MnNiF₄ (manganese nickel fluoride) (Cmmm) | r²SCAN | max. atomic spin moment m_s 4.576 Bohr magnetons
Bi2Cr3SbO9 (C2/m) | PBE+U | max. atomic spin moment m_s 2.910 Bohr magnetons
Sr₂CdReO₆ (strontium cadmium rhenium oxide) (Fm3̄m) | GGA-PBE | max. atomic spin moment m_s 0.748 Bohr magnetons
VO₂ (vanadium oxide) (Pmc2₁), +3% (001) biaxial strain | revTPSS (remark: not the ground state) | max. atomic spin moment m_s 0.941 Bohr magnetons | E(ε) − E(0) 18.75 meV atom⁻¹ | average in-plane stress (tensile positive) 9.861 GPa
WVS₄ (tungsten vanadium sulfide) (P6̄m2) | HSE | max. atomic spin moment m_s 1.138 Bohr magnetons
V₂Ag₉Al₃ intermetallic (P3̄m1) | GGA-PBE | max. atomic spin moment m_s 2.420 Bohr magnetons
NiAs-type MnTe | GGA-PBE | max. atomic spin moment m_s 4.134 Bohr magnetons | electronic density of states near the Fermi level (within about 0.2 eV) 0.166 states/eV per atom | Fermi velocity averaged over the Fermi surface 2.918 10⁵ m/s [experimental value: ordered moment 5 μB (NiAs type, for Mn)]
Eu₂Os₂RuGa₁₀ intermetallic (P4/mbm) | PBE+U | max. atomic spin moment m_s 6.670 Bohr magnetons
NbW₃CrN₅ (niobium tungsten chromium nitride) (P3m1) | GGA-PBEsol (remark: doubtful) | max. atomic spin moment m_s 0.588 Bohr magnetons
Cr₂SiO₄ (Fddd), under uniaxial strain of -3% in the [001] direction | LDA | max. atomic spin moment m_s 3.320 Bohr magnetons
BaCrO₂ (barium chromium oxide) (P4/mmm), -3% (001) biaxial strain | GGA-PBE | max. atomic spin moment m_s 2.541 Bohr magnetons | E(ε) − E(0) 19.70 meV atom⁻¹ | average in-plane stress (tensile positive) -6.120 GPa
RbLaV₂O₇ (rubidium lanthanum vanadium oxide) (P4/mmm) | r²SCAN | max. atomic spin moment m_s 0.000 Bohr magnetons
Ta₂Co₂O₆F (Fd3̄m) | PBE+U | max. atomic spin moment m_s 2.740 Bohr magnetons
BaCoF₄ (barium cobalt fluoride) (Cmc2₁), +0.5% (001) biaxial strain | LDA | max. atomic spin moment m_s 2.649 Bohr magnetons [experimental value: unstrained BaCoF4 (Cmc21): ordered moment 3.4 μB (for Co, 4.7 K)]
RbCdCoF₅ (rubidium cadmium cobalt fluoride) (Imma) | r²SCAN | max. atomic spin moment m_s 2.750 Bohr magnetons
GeMn₂O₄ (Fd3̄m) | HSE (remark: not the ground state) | max. atomic spin moment m_s 4.264 Bohr magnetons
Cs₄Rb₂Fe₂O₅ (cesium rubidium iron oxide) (C2/m) | r²SCAN | max. atomic spin moment m_s 3.480 Bohr magnetons
Bi₂FeAlO₆ (bismuth iron aluminum oxide) (Pmm2) | revPBE (remark: not the ground state) | max. atomic spin moment m_s 3.447 Bohr magnetons
zircon LuVO₄ | PBE+U | max. atomic spin moment m_s 0.000 Bohr magnetons
Li₃SbNi₂O₆ (C2/c), +1.5% biaxial strain in (100), no Poisson relaxation | GGA-PBE | max. atomic spin moment m_s 1.536 Bohr magnetons | E(ε) − E(0) 3.624 meV atom⁻¹ | average in-plane stress (tensile positive) 4.268 GPa [experimental value: unstrained Li3SbNi2O6 (C2/m): ordered moment 1.62 μB (for Ni, low-temperature neutron powder diffraction)]
CaFe₄Sb₁₂ skutterudite | RPBE | max. atomic spin moment m_s 0.665 Bohr magnetons
Zr₂Mo₅CrN₈ (zirconium molybdenum chromium nitride) (P2/m), +3.6% biaxial strain in (001), no Poisson relaxation | GGA-PBEsol (remark: doubtful) | max. atomic spin moment m_s 1.782 Bohr magnetons | E(ε) − E(0) 50.99 meV atom⁻¹
TlMnW₂O₈ (thallium manganese tungsten oxide) (P2/c) | PBE+U | max. atomic spin moment m_s 4.590 Bohr magnetons
Na₃GdAu₂In₆ intermetallic (P6₃/mmc) | PBE+U | max. atomic spin moment m_s 7.050 Bohr magnetons
tolbachite (CuCl2) (C2/m), +4.5% shear strain between [100] and [010] | rev-vdW-DF2 | max. atomic spin moment m_s 0.475 Bohr magnetons | E(ε) − E(0) 1.383 meV atom⁻¹ | shear stress τ 0.444 GPa [experimental value: unstrained CuCl2 (monoclinic layered, C2/m): ordered moment 0.5 μB (for Cu, 2 K, neutron powder diffraction)]
EuPb₃ intermetallic (P4/mmm) | LDA | max. atomic spin moment m_s 7.025 Bohr magnetons
Ti3TaO8 (P2/m) | LDA | max. atomic spin moment m_s 0.145 Bohr magnetons
MnHg₂Te₃ (manganese mercury telluride) (Cm), shear strain of +1.5% between the [010] and [001] directions | GGA-PBE | max. atomic spin moment m_s 4.702 Bohr magnetons | E(ε) − E(0) 0.261 meV atom⁻¹ | shear stress τ 0.156 GPa
RbFeCl4 (P4/mmm) | HSE | max. atomic spin moment m_s 3.999 Bohr magnetons
MgCr6Ge6 (P6/mmm) | GGA-PBE | max. atomic spin moment m_s 0.020 Bohr magnetons
EuAl2Si2 (P-3m1) | r²SCAN | max. atomic spin moment m_s 6.462 Bohr magnetons
MnSiN2 (Cm), -4.5% uniaxial strain along [001], other dimensions held | GGA-PBEsol | max. atomic spin moment m_s 1.679 Bohr magnetons | E(ε) − E(0) 33.98 meV atom⁻¹ | uniaxial normal stress (compression negative) -26.59 GPa